Calculated properties

ordered Hf₀.₇₅Ti₀.₂₅O₂ (R-3m), at 12 GPa; DFT-HSE06; unit-cell edge length a 3.479 Å; c 33.71 Å; D_calc 10.03 g cm⁻³; average distance from each atom to its closest neighbor 2.092 Å; shortest O nearest-neighbour distance 1.997 Å; d_max from O to its first coordination shell 2.445 Å
B1 germanium carbide; optB88-vdW (remark: doubtful: it includes the strain energy of another functional's geometry); relative total energy (R3m phase taken as zero) 856.8 meV/atom
CsPbCO3H (P-6m2), at 1.5 GPa; HSE06@PBE; calculated minimum direct band gap 1.770 eV
YMnC₂ (Cmcm), up-up-down-down antiferromagnetic order; DFT-r2SCAN; calculated VBM–CBM gap 0.0 eV
HfPt₃Si₄ (Pm); DFT (LDA); near-Fermi-level density of states (DOS, window half-width ≈ 0.2 eV) 0.345 states/eV per atom
In2Pd6B (Fm-3m); PET-MAD-S 1.6 (machine-learned potential); min. optical phonon freq. at Γ (imag. as negative) 68.68 cm⁻¹
YBiO₂Se (Cmcm), ε_biax = +2.4% in the (100) plane, all other strains zero; PET-OMAD-S (machine-learned potential); total energy per atom referenced to zero strain 11.24 meV/atom; average in-plane stress (tensile positive) 4.170 GPa
CdGaSbTe (R3m); DFT-r2SCAN (remark: doubtful: the gap is so narrow that the bands may be inverted); orientationally averaged effective hole mass (harmonic average) 0.055 m₀
perovskite SrBiO₃, +3% isotropic strain within the (010) plane; M06-HF; calculated minimum direct band gap 7.593 eV; optical transition energy (median) 12.66 eV
rock-salt niobium monocarbide (Fm-3m); DFT-r2SCAN; cell volume per atom 11 A^3/atom [lab value: volume = 11.16 Å³/atom (diffraction)]
Pb₃Mg₂Se₅ (R-3m); DFT-HSE06; calculated minimum direct band gap 1.102 eV
Pr2Hf2O5S2 (I4/mmm); DFT-HSE06; maximum local spin moment 1.902 Bohr magnetons